1. CaPbTeO6 in P312: r2SCAN+rVV10 formation enthalpy -1.69 eV atom⁻¹
2. Rh$_{3}$FeSb$_{8}$ in P2/m: r2SCAN meta-GGA formation enthalpy -0.34 eV atom⁻¹
3. InCo$_{5}$Ca$_{24}$O$_{36}$ in P$\bar{3}$: HSE06 hybrid DFT formation enthalpy -2.44 eV atom⁻¹
4. CuInTe2 in I-42d, no spin: HSE06+D3 formation enthalpy -0.33 eV atom⁻¹; vs measured: CuInTe2 (I-42d): formation enthalpy = -107.1 kJ/mol, or -0.2775 eV/atom
5. LaCuTeS in P21/c: r2SCAN meta-GGA formation enthalpy -1.51 eV atom⁻¹
6. tetradymite (Bi$_{14}$Te$_{13}$S$_{8}$): r2SCAN+D4 formation enthalpy -0.33 eV atom⁻¹
7. ScSbO$_{3}$ in R3m: r2SCAN+rVV10 formation enthalpy -2.62 eV atom⁻¹
8. SrMg5Al2 in Immm: r2SCAN meta-GGA formation enthalpy -0.08 eV atom⁻¹
9. Y(CO3)2 in I-42d: r2SCAN meta-GGA formation enthalpy -1.99 eV atom⁻¹
10. Al$_{5}$Pd$_{2}$Sr in Immm: r2SCAN meta-GGA formation enthalpy -0.66 eV atom⁻¹
11. Ag$_{3}$Y$_{2}$ in I4/mmm: r2SCAN meta-GGA formation enthalpy -0.30 eV atom⁻¹
12. Sn$_{5}$Ni$_{6}$Sc$_{3}$ in Immm: r2SCAN meta-GGA formation enthalpy -0.45 eV atom⁻¹
13. Al$_{4}$CdAs$_{4}$S in Cm: r2SCAN meta-GGA formation enthalpy -0.60 eV atom⁻¹
14. zircon-type titanium orthosilicate, without spin polarization: r2SCAN meta-GGA formation enthalpy -3.05 eV atom⁻¹
15. rock salt lutetium monosulfide: r2SCAN+rVV10 formation enthalpy -2.12 eV atom⁻¹; vs measured: formation enthalpy = -416.6 kJ/mol, or -2.159 eV/atom (powder, 298 K, Knudsen effusion mass spectrometry with Gibbs-Duhem integration)
16. V2Mn3Ga in P-3m1: r2SCAN meta-GGA formation enthalpy -0.29 eV atom⁻¹